Calculated properties

monoclinic Sr2La2MgRu3O12 [P21/c] | r2SCAN | average Bader volume of Sr: 15.2 Å3 | average Bader volume of La: 17.6 Å3 | average Bader volume of Mg: 4.3 Å3 | average Bader volume of Ru: 10.5 Å3 | average Bader volume of O: 11.9 Å3
triclinic K3TcO2(CN)4 [P-1] | r2SCAN | atomic volume: 19.1 A^3/atom [observed: volume 18.93 Å³/atom (90 K, diffraction)]